First-principles data

With DFT-PBEsol, we obtain for ZnRuTi2 (space group P4/mmm, No. 123) (+2% strain applied along the [001] axis) a V/N of 14.6 Å3/atom.
With DFT-PBEsol, we obtain for ordered Mg0.5Cd0.5O (space group R3m, No. 160) a ΔEf of -1.79 eV atom⁻¹.
Calculations on CuAu-I-type PdMn with DFT-r2SCAN (remark: not the ground state) yield a V/N of 15.0 Å3/atom. Measurements on it find a volume of 14.84 Å³/atom (diffraction).
Calculations on Al4NP2As (space group Pm) (on the lattice of Ga4NP2As) with DFT-PBEsol (remark: without LO-TO splitting) yield a highest phonon wavenumber at q = 0 (without LO–TO splitting) of 606 cm⁻¹.
With PET-OMAD-S+D3(BJ) (machine-learned potential), we obtain for GaZn3ScSe6 (space group R3m, No. 160) a ΔEf of -0.78 eV atom⁻¹.
Calculations on ordered TiGa0.5Al0.5 (space group Fm-3m, No. 225) (lattice parameters set to Sc2GaAl values) with DFT-r2SCAN yield a calculated energy band gap of 0.00 eV.
Calculations on Bi6S2Se2Te5 (space group C2/m) with r2SCAN+D3(BJ) (remark: without LO-TO splitting) yield a highest phonon wavenumber at q = 0 (without LO–TO splitting) of 231 cm⁻¹.
Calculations on Al3RhS6 (space group R-3, No. 148) with DFT (LDA) (remark: without LO-TO splitting) yield a highest phonon wavenumber at q = 0 (without LO–TO splitting) of 408 cm⁻¹.
Calculations on α-silicon nitride (space group P31c, No. 159) with PET-OMat-S+D3(BJ) (machine-learned potential) yield a V/N of 10.5 Å3/atom. As measured, Si3N4 (P31c) has a volume of 10.49 Å³/atom (diffraction).
With WC, we obtain for cupric oxide (space group P42/mmc, No. 131) a minimum optical phonon frequency ω_min at the Γ point (imaginary modes negative) of 167.5 cm⁻¹.
With DFT-r2SCAN, we obtain for IrRbSe2 (space group R3m, No. 160) a V/N of 24.3 Å3/atom.
Calculations on tin dioxide (space group Pbca, No. 61) (+0.5% isotropic strain within the (001) plane) with SevenNet-l3i5 (machine-learned potential) yield an energy difference ΔE with respect to the unstrained lattice of 0.586 meV atom⁻¹ and a ⟨σ∥⟩ (tension positive) of 1.587 GPa.
Calculations on ordered MgS0.25Se0.5Te0.25 (space group C2/m, No. 12) with LMBJ yield a calculated energy band gap of 1.83 eV.
Calculations on Cd4Zn2Te5Se (space group Cm, No. 8) with DFT-PBEsol yield a V/N of 30.9 Å3/atom.
With MACE-MPA-0 (machine-learned potential), we obtain for Ga2BaAs2 (space group R-3m, No. 166) a minimum optical phonon frequency ω_min at the Γ point (imaginary modes negative) of 59.40 cm⁻¹.
With DFT-PBEsol, we obtain for Hf3Sr3Sb2P4 (space group P-1, No. 2) a Debye temperature from elastic wave velocities of 285.3 K.
With DFT (LDA), we obtain for YHSeS (space group Pm) a maximum zone-centre vibrational frequency of the computational cell of 2514 cm⁻¹.
With DFT-PBEsol, we obtain for AlB2As2Sb (space group Imm2, No. 44) (remark: without LO-TO splitting) a highest phonon wavenumber at q = 0 (without LO–TO splitting) of 640 cm⁻¹.
Calculations on MoSiGe (space group P3212, No. 153) with MS0 (remark: doubtful: the gap is so narrow that the bands may be inverted) yield a conduction-band effective mass of 0.47 m_0.
Calculations on TaLaSr2O6 (space group R-3, No. 148) with r2SCAN-L (remark: doubtful) yield a direction-averaged hole mass mh (harmonic mean) of 3.327 m_0.
Calculations on silver zinc phosphate (space group I-4, No. 82) (+1.6% isotropic strain within the (001) plane) with DFT-r2SCAN yield an εs of 6.7.
With HISS, we obtain for Au4Mn (space group I4/m, No. 87) (lattice parameters set to TiAu4 values) a magnetic moment of 0.90 μ_B/atom. When unstrained Au4Mn (I4/m) is measured, the saturation moment per atom is 0.83 μB (macroscopic magnetization).
Calculations on ilmenite-type ZnSiO3 (space group R-3) with DD-r2SCANH yield a calculated minimum direct band gap of 7.458 eV.
With rigid-ion Morse (force field), we obtain for Ni2GeO4 (space group Fd-3m) (at 4 GPa) a V/N of 9.9 Å3/atom.
Calculations on BiLaNa2S4 (space group P2/m, No. 10) with DFT-PBEsol yield a minimum optical phonon frequency ω_min at the Γ point (imaginary modes negative) of 54.10 cm⁻¹, a relative permittivity εr (electronic contribution, averaged over directions) of 6.680 and a static refractive index n(0) averaged over directions of 2.584.
Calculations on AlMgZr2 (space group Cmmm, No. 65) (lattice parameters set to Zr2ZnAl values) with DFT-PBEsol yield an average nearest-neighbor distance of 2.929 Å and a ⟨dNN⟩ (Mg site, 12-fold coordination) of 2.959 Å.
With vdW-DF-cx, we obtain for Ga5Al3TeSe7 (space group P3m1) (-1.5% biaxial strain in the (0001) plane) a calculated energy band gap of 0.32 eV.
With rev-vdW-DF2, we obtain for YInSe3 (space group P3m1) a ΔEf of -1.23 eV atom⁻¹.
With DFT-HSE06, we obtain for Pt4Mo (space group I4/m, No. 87) an incompressibility of 295 GPa.
Calculations on CsVF3 (space group Pm-3m) with r2SCAN+D3(BJ) yield a magnetic moment of 0.00 μ_B/atom.
With PET-OMAD-S (machine-learned potential), we obtain for InTi (space group Pmma, No. 51) a V/N of 18.6 Å3/atom.
With PET-MAD-S 1.6 (machine-learned potential), we obtain for PtPdTe2 (space group C2/m, No. 12) a maximum zone-centre vibrational frequency of the computational cell of 154.2 cm⁻¹ and an energy of mixing ΔE_mix (reference states: PdTe and PtTe, both in space group P63/mmc) of -22.10 meV atom⁻¹.